Compound & Space group & System & Method & Remark & Bulk modulus [GPa] & observed \\
\hline
InGa$_2$Al$_2$P$_5$ & Cm, no. 8 & - & GFN1-xTB (tight binding) & - & 71 & - \\
HfWC & P3m1, no. 156 & - & DFT-r2SCAN & - & 253 & - \\
ZrHf2TaSi8 & C222 & - & PET-OMat-S (machine-learned potential) & - & 140 & - \\
ZrSi5N8 & I-4 & - & PET-OMat-S (machine-learned potential) & doubtful: the cell is unstable against strain in DFT & 218 & - \\
ZnTiAg$_2$ & Fm$\bar{3}$m, no. 225 & - & PET-OMAD-S (machine-learned potential) & - & 118 & - \\
ZrTi7N8 & C2/m & - & GFN1-xTB (tight binding) & - & 230 & - \\
hcp Co & P6$_3$/mmc, no. 194 & - & DFT-PBEsol & - & 247 & bulk modulus 181.5 GPa \\
Lu$_2$GaAlO$_6$ & R3, no. 146 & - & MACE-MPA-0 (machine-learned potential) & - & 150 & - \\
MgZnO2 & R3m & - & DFT-PBE & - & 118 & - \\
LuNiBi & F$\bar{4}$3m, no. 216 & on the lattice of LuNiSb & PBE+U & - & 111 & - \\
Ba$_2$TiTaO$_6$ & P4/mmm, no. 123 & - & SevenNet-0 (machine-learned potential) & - & 154 & - \\
Mo2S3Se & P3m1 & - & GFN1-xTB (tight binding) & doubtful: it relaxed to a cell whose proportions differ from the given one's by over 8% & 50 & - \\
Mg$_2$Si & Fm$\bar{3}$m, no. 225 & - & r2SCAN+D3(BJ) & - & 61 & bulk modulus 55 GPa \\
MnFe$_4$Pt$_2$Ni$_3$ & Pm, no. 6 & - & MACE-MPA-0 (machine-learned potential) & - & 182 & - \\
cubic TiC & - & - & PET-OMAD-S (machine-learned potential) & - & 277 & bulk modulus 240 GPa \\
Ca$_2$In$_2$O$_5$ & Pmm2, no. 25 & - & SevenNet-l3i5 (machine-learned potential) & - & 84 & - \\